* MnCoP [#62]: DFT (PBEsol) magnetic moment 0.98 μB/atom; vs lab value: net moment = 1.01 μB/atom (from the magnetisation)